Simulation summary

TiS2 (P63mc), sheet, 1 layer by HSE06+D3 → calculated band gap 0.75 eV; vs experiment: TiS2 (P-3m1): band gap 1.0 eV (film, 1 layer, ARPES)
hexagonal TiMoAlC (P63mc), neutral vacant molybdenum site (Va_{Mo}), 32-atom supercell, elemental reference states by LAK (remark: doubtful: it includes the strain energy of another functional's geometry) → E_form 3.21 eV
Li3PrSb2 (P-3m1) by MS-B86bl → net spin moment 0.34 μB/atom
orthorhombic Ti4GaN2 (Cmcm) by DFT (PBEsol) → density of states within about 0.4 eV of the Fermi energy 0.462 states/eV per atom, shear modulus (VRH average) 119.5 GPa, isotropic Young's modulus in the Voigt–Reuss–Hill (VRH) scheme 298.1 GPa, Poisson's ratio (Voigt–Reuss–Hill average) 0.247
hexagonal Zr3TiWSi3 (P-6c2) by r2SCAN meta-GGA → density of states within about 0.4 eV of the Fermi energy 0.559 states/eV per atom
tetragonal Zr4VIrGa2 (I4/mmm) by r2SCAN+rVV10 → density of states within about 0.4 eV of the Fermi energy 0.754 states/eV per atom
tetragonal Cu2CdGeSe4, substitutional sodium impurity at the cadmium site (Na_{Cd}), 1 in every 4 substituted by r2SCAN-L (remark: doubtful: it includes the strain energy of another functional's geometry) → substitution energy E_sub -0.48 eV
TaIr2Cu (I4/mmm), Ru substituting for Ir, 1 in 16 by HSE06 hybrid DFT → substitution energy E_sub 0.97 eV
tetragonal CaAg2Si2 (I4/mmm), neutral silver-on-calcium antisite defect (Ag_{Ca}), 25-atom supercell, elemental reference states by r2SCAN meta-GGA → E_form 3.56 eV
ZrCoPt2 (I4/mmm) by DFT-LDA → net spin moment 0.33 μB/atom
orthorhombic AuSnBi2 (Pmmn), (100) facet, 3.9 Å thick film by DFT (PBEsol) (remark: doubtful) → density of states within about 0.2 eV of the Fermi energy 0.469 states/eV per atom
orthorhombic Sc5Ga2Sn (Fmmm), substitutional lead impurity at the tin site (Pb_{Sn}), 1 in every 4 substituted by r2SCAN meta-GGA → unit-cell parameter a 10.39 Å, b lattice parameter 10.40 Å, c lattice constant 12.86 Å, mean dopant-site bond length (CN = 10) 3.122 Å, volume change per atom 0.325 %
ScInAlN3 (P3m1), neutral Sc-on-Al antisite (site 2 of 2), 36-atom cell, from the pure elements by DFT-LDA (remark: doubtful: it includes the strain energy of another functional's geometry) → E_form -1.23 eV
rhombohedral Nb3V3Pt2 (R32), (10-10) facet, 8.1 Å thick film by r2SCAN meta-GGA → surface energy σ 2.71 J m⁻²
TiVRuSn (F-43m), (110) surface, 11.1 Å film by r2SCAN meta-GGA → mean nearest-neighbour (NN) spacing 2.635 Å, vertical distance between the film's topmost and bottommost nuclei 9.427 Å, min. internuclear distance 2.477 Å
orthorhombic Mn2ZrCSi (Cmcm) by N12 → density of states within about 0.4 eV of the Fermi energy 0.730 states/eV per atom, spin polarization ratio near the Fermi energy -5.04 %, maximum spin magnetic moment on a single atom 0.926 μB
monoclinic Ba4AuPTeS (Pm) by PET-OMAD-S (machine-learned potential) → Debye temperature from elastic wave velocities 180.1 K
Ba2Cu3BiO6 (P4/mmm) by MACE-MPA-0 (machine-learned potential) → E_f -1.52 eV atom⁻¹
Hf3TiS4Se4, Te substituting for S (site 4 of 4) in a sheet, 1 in 12 by HSE06 hybrid DFT → ionization energy 6.22 eV
hexagonal SiO2 (P6322), substitutional beryllium impurity at the silicon site (Be_{Si}), 1 in every 12 substituted by r2SCAN meta-GGA (remark: doubtful: the cell's symmetry or starting geometry may have kept it from a lower structure) → substitution energy E_sub 6.69 eV
monoclinic UFe8Al4 (C2/m) by LDA+SOC (remark: doubtful) → density of states within about 0.4 eV of the Fermi energy 1.277 states/eV per atom, maximum spin magnetic moment on a single atom 1.557 μB, max. abs. orbital moment on a single atom 0.682 μB
monoclinic Hf2Ti2N3 (C2/m), (001) facet, 5.1 Å thick film by HSE06 hybrid DFT (remark: doubtful: it includes the strain energy of another functional's geometry) → surface energy σ 2.24 J m⁻²
rhombohedral MgPbSe2 (R3m), (11-20) facet, 8.0 Å thick film by HSE06 hybrid DFT → ionization energy 5.18 eV
Y6PbGeC2 (Fm-3m) by DFT (PBEsol) → transverse acoustic velocity vT in polycrystalline form 3.230 km/s, Debye temperature from elastic wave velocities 377.4 K